| Crystal | Symmetry | Theory | Remark | Result | experiment |
|---|---|---|---|---|---|
| wurtz-stannite Cu2CdSiS4 | - | LDA | - | lattice constant a 7.463 Å; lattice constant b 6.326 Å; lattice constant c 6.131 Å | a = 7.6, b = 6.48, c = 6.25 Å (diffraction, on the paper's own axes) |
| Pb2Nb2O3(SeO3)4 | C2/c, #15 | LAK | - | lattice constant a 26.774 Å; lattice constant b 7.112 Å; lattice constant c 7.817 Å; cell angle β 94.59 degrees | - |
| zinc molybdate | P-1, #2 | revPBE+D3 | D3 may have made this false | lattice constant a 6.973 Å; lattice constant b 8.392 Å; lattice constant c 9.619 Å; cell angle α 96.84 degrees; cell angle β 106.43 degrees; cell angle γ 101.27 degrees | - |
| niobium pentabromide | P-1, #2 | PBE | - | lattice constant a 7.338 Å; lattice constant b 7.874 Å; lattice constant c 10.275 Å; cell angle α 109.76 degrees; cell angle β 90.37 degrees; cell angle γ 116.50 degrees | - |
| CsCl-type TiOs | - | B3LYP | - | lattice constant a 3.105 Å | a = 3.077 Å (B2) |
| LiBa4Ga5Se12 | P-421c | rVV10 | - | lattice constant a 13.828 Å; lattice constant c 6.599 Å | a = 13.591, c = 6.515 Å (93 K, diffraction) |
| barium magnesium tantalate | P-3m1, #164 | r2SCANh | - | lattice constant a 5.770 Å; lattice constant c 7.089 Å | a = 5.774, c = 7.094 Å (diffraction) |
| luberoite (Pt5Se4) | - | revPBE+D3 | - | lattice constant a 6.588 Å; lattice constant b 4.589 Å; lattice constant c 11.074 Å; cell angle β 101.42 degrees | a = 6.584, b = 4.602, c = 11.1 Å (single crystal, X-ray diffraction, on the paper's own axes) |
| B2 HfCo | - | r2SCAN | - | lattice constant a 3.164 Å | a = 3.164 Å (CsCl type) |
| defect chalcopyrite mercury gallium selenide | - | SCAN | - | lattice constant a 5.777 Å; lattice constant c 10.848 Å | a = 5.715, c = 10.78 Å (defect chalcopyrite, 298 K) |
| cubic boron arsenide | F-43m, #216 | optB88-vdW | - | lattice constant a 4.812 Å | a = 4.777 Å |
| NaSc(SeO3)2 | Pnma, #62 | AM05 | - | lattice constant a 12.889 Å; lattice constant b 5.522 Å; lattice constant c 8.247 Å | a = 12.807, b = 5.465, c = 8.141 Å (298 K, diffraction, on the paper's own axes) |
| Sr2SnS3F2 | Pnma, #62 | BLYP | - | lattice constant a 6.122 Å; lattice constant b 19.371 Å; lattice constant c 6.156 Å | a = 5.936, b = 18.842, c = 5.949 Å (diffraction, on the paper's own axes) |
| hexagonal sodium antimonide | - | r2SCAN+D3 | - | lattice constant a 5.274 Å; lattice constant c 9.370 Å | a = 5.36, c = 9.5 Å (α, hexagonal) |
| GdAgGe | P-62m, #189 | AM05 | - | lattice constant a 7.089 Å; lattice constant c 4.212 Å | a = 7.165, c = 4.234 Å (diffraction) |
| hexagonal chromium monohydride | P6_3/mmc, #194 | PBE | - | lattice constant a 2.674 Å; lattice constant c 4.344 Å | a = 2.719, c = 4.433 Å (powder, 8 K, neutron diffraction) |
| thorium sesquisulfide | Pnma, #62 | vdW-DF-cx | - | lattice constant a 10.819 Å; lattice constant b 3.907 Å; lattice constant c 10.726 Å | a = 10.99, b = 3.96, c = 10.85 Å (diffraction, on the paper's own axes) |
| defect chalcopyrite zinc indium telluride | - | vdW-DF-cx | - | lattice constant a 6.136 Å; lattice constant c 12.269 Å | a = 6.122, c = 12.24 Å (defect chalcopyrite, 298 K) |
| beta-selenium tetrachloride | - | r2SCAN-L | - | lattice constant a 16.634 Å; lattice constant b 10.124 Å; lattice constant c 14.966 Å; cell angle β 116.76 degrees | - |
| rock-salt barium oxide | Fm-3m, #225 | revPBE+D3 | - | lattice constant a 5.541 Å | a = 5.523 Å (face-centred cubic) |
| NaYbS2 | R-3m | LAK | - | lattice constant a 3.969 Å; lattice constant c 19.521 Å | a = 3.901, c = 19.736 Å (diffraction) |
| lithium thioindate | Pna2_1, #33 | B3LYP | - | lattice constant a 7.015 Å; lattice constant b 8.182 Å; lattice constant c 6.622 Å | a = 6.874, b = 8.033, c = 6.462 Å (orthorhombic wurtzite-type (beta-NaFeO2 type), Pna21 setting, X-ray diffraction, on the paper's own axes) |
| Mn2Mo3O8 | P6_3mc, #186 | rVV10 | - | lattice constant a 5.868 Å; lattice constant c 10.176 Å | a = 5.8, c = 10.242 Å (single crystal, single-crystal X-ray diffraction) |
| kagome Fe3Sn2 | - | PBE+D3 | - | lattice constant a 5.271 Å; lattice constant c 19.494 Å | a = 5.344, c = 19.845 Å (rhombohedral) |
| 2-manganese tetraphosphide | P-1, #2 | optB86b-vdW | - | lattice constant a 5.106 Å; lattice constant b 5.821 Å; lattice constant c 5.854 Å; cell angle α 107.28 degrees; cell angle β 115.92 degrees; cell angle γ 93.91 degrees | a = 5.861, b = 5.104, c = 5.836 Å (diffraction, on the paper's own axes) |
| nickel orthovanadate | Cmce, #64 | optB88-vdW | - | lattice constant a 5.899 Å; lattice constant b 11.435 Å; lattice constant c 8.216 Å | a = 5.906, b = 11.38, c = 8.24 Å (diffraction, on the paper's own axes) |
| B33 ZrPd | - | revTPSS | - | lattice constant a 3.224 Å; lattice constant b 10.347 Å; lattice constant c 4.446 Å | - |
| Cs2TlAgBr6 | Fm-3m, #225 | HSE06+D3 | - | lattice constant a 11.003 Å | a = 11.08 Å |
| Gd4GaSbS9 | Aea2, #41 | r2SCAN0 | - | lattice constant a 13.580 Å; lattice constant b 13.991 Å; lattice constant c 14.225 Å | a = 13.573, b = 13.896, c = 14.098 Å (293 K, diffraction, on the paper's own axes) |
| Rb5Li6B11O22 | C2 | BLYP | - | lattice constant a 11.945 Å; lattice constant b 7.212 Å; lattice constant c 14.201 Å; cell angle β 108.28 degrees | - |
| tetragonal europium orthovanadate | I4_1/amd, #141 | PBEsol | - | lattice constant a 7.235 Å; lattice constant c 6.324 Å | a = 7.237, c = 6.367 Å (zircon) |
| TlAsSe2 | P2_1/c, #14 | r2SCAN+D4 | - | lattice constant a 6.343 Å; lattice constant b 23.992 Å; lattice constant c 12.508 Å; cell angle β 106.84 degrees | - |